CdSbSe3 (R-3, No. 148) by DFT (LDA) → heat of formation -0.13 eV/atom
Ca6SeSTe4 (C2/m, No. 12), on the lattice of Sr6SeSTe4 by DFT-PBEsol (remark: without LO-TO splitting) → highest Γ-point phonon frequency 206 1/cm
Na2InGaSe4 (I-4), at 0.5 GPa by DFT-r2SCAN (remark: without LO-TO splitting) → highest Γ-point phonon frequency 253 1/cm
AlInGa2N2As2 (Pm), +4.5% biaxial strain in the (001) plane, other dimensions held by DFT-HSE06 → calculated E_gap 0.30 eV
Ba2CuAgCd2S5 (Cm, No. 8) by DFT-PBEsol → bulk modulus 48 GPa
Ba2SSe (R-3m), -2.4% uniaxial strain along [0001], other dimensions held by PET-OMAD-S+D3(BJ) (machine-learned potential) → E_strain 3.783 meV/atom, uniaxial stress (+ tensile, − compressive) -1.573 GPa
VRu2Hg (Fm-3m, No. 225), at 10 GPa by DFT-PBEsol → electronic density of states near the Fermi level (within about 0.2 eV) 1.077 states/eV per atom, average Fermi velocity 2.671 10⁵ m/s
HfTaTi2N2 (Pm, No. 6) by DFT-HSE06 → heat of formation -1.26 eV/atom
BaPdTe2O6 (C2/c, No. 15) by DFT-r2SCAN → low-frequency dielectric constant 8.9
W2IrNi (Pmm2, No. 25) by MS-B86bl → volume 14.0 Å3/atom
TaNbC (P31m, No. 157) by DFT-HSE06 → electronic density of states near the Fermi level (within about 0.2 eV) 0.289 states/eV per atom
Rh7Ga (Fm-3m, No. 225), +1.6% uniaxial strain along [001] by DFT-r2SCAN → density 11.90 g/cc, mean nearest-neighbor separation 2.673 Å, minimum first-shell distance around Rh 2.673 Å, longest Rh–X distance (X = first-shell neighbor) 2.701 Å, average transverse strain -0.518 %
Ta2Ge (I4/mcm, No. 140) by r2SCAN+rVV10 → calculated E_gap 0.00 eV; vs expt.: Ta2Ge (phase not stated): band gap 0 eV (a metal, no gap)
AgIr2CuAl4 (P4mm, No. 99) by PET-OMat-S (machine-learned potential) → lowest zone-center optical phonon frequency (negative if imaginary) 44.46 1/cm
Cd4ZnSe2Te3 (Imm2, No. 44) by DFT-HSE06 → heat of formation -0.66 eV/atom
Ba2Ag6AlGa3 (P-6m2, No. 187) by DFT-PBEsol → heat of formation -0.23 eV/atom
Ti3C2Ta (P63/mmc, No. 194) by HISS (remark: without LO-TO splitting) → highest Γ-point phonon frequency 715 1/cm
magnesium tellurite molybdate (MgMoTeO6) (P312, No. 149) by LDA+U → lowest zone-center optical phonon frequency (negative if imaginary) -126.0 1/cm
RbVI3 (P63/mmc, No. 194) by SCAN+rVV10 (remark: not the ground state) → volume 37.9 Å3/atom; vs expt.: RbVI3 (P63cm): volume 37.76 Å³/atom (diffraction)
MgCd3HgSe5 (R3m, No. 160) by DFT-r2SCAN → lowest zone-center optical phonon frequency (negative if imaginary) 19.71 1/cm, directionally averaged lattice thermal conductivity κL at room temperature 1.754 W m-1 K-1, phonon thermal conductivity perpendicular to the c-axis at room temperature 2.200 W m-1 K-1, Tr(κL)/3 at room temperature with zero isotopic mass variance 1.792 W m-1 K-1
MgCdZn2O4 (Pmm2, No. 25) by rVV10 → lowest zone-center optical phonon frequency (negative if imaginary) 71.92 1/cm
Mg3ZnSi2 (Pn-3m, No. 224) by DFT-r2SCAN → electronic density of states near the Fermi level (within about 0.4 eV) 0.136 states/eV per atom, largest normal-mode wavenumber at the simulation cell's Brillouin-zone center 347.5 1/cm, E_mix (ref. Mg2Si and Zn2Si, both Fm-3m) 21.88 meV/atom
MnAu2Ga (Fm-3m), +2.4% uniaxial strain along [110] by DFT-PBEsol → electronic density of states near the Fermi level (within about 0.2 eV) 0.400 states/eV per atom, average Fermi velocity 7.775 10⁵ m/s, near-EF spin polarization -17.48 %, largest on-site spin moment 3.843 Bohr magnetons
Cu2Ga2S3Se (R3m, No. 160) by vdW-DF3-opt2 → electronic density of states near the Fermi level (within about 0.2 eV) 0.578 states/eV per atom